crystal; symmetry; method; remark; result; observed
powellite (CaMoO4); -; HSE06; -; "calculated least direct gap 4.89 eV; calculated band gap with spin-orbit coupling 4.88 eV"; band gap = 4.76 eV (single crystal, optical absorption edge), band gap = 3.79 eV (tetragonal scheelite, powder, UV-vis diffuse reflectance)
promethium bromide PmBr3; P63/mmc; HSE06; 4f levels left out; "calculated least direct gap 3.52 eV; calculated band gap with spin-orbit coupling 3.51 eV"; -
NaMgSb; P4/nmm; HSE06; -; "calculated least direct gap 1.72 eV; calculated band gap with spin-orbit coupling 1.39 eV"; -
Ba2InO3F; P4/nmm; HSE06; -; "calculated least direct gap 4.54 eV; calculated band gap with spin-orbit coupling 3.71 eV"; band gap = 4.28 eV (powder, diffuse reflectance)
MgB4; Pnma; HSE06; -; calculated least direct gap 1.09 eV; -
hexagonal antiperovskite Ba3SbN; P63/mmc; HSE06; -; "calculated least direct gap 1.43 eV; calculated band gap with spin-orbit coupling 1.30 eV"; -
lutetium scandium sulfide Lu3ScS6; R3; HSE06; -; "calculated least direct gap 3.44 eV; calculated band gap with spin-orbit coupling 3.15 eV"; -
Zn2Sn2AsP3; C2; HSE06; -; "calculated least direct gap 1.40 eV; calculated band gap with spin-orbit coupling 1.36 eV; density 4.75 g/cm³; energy above competing phases 3 meV/atom"; -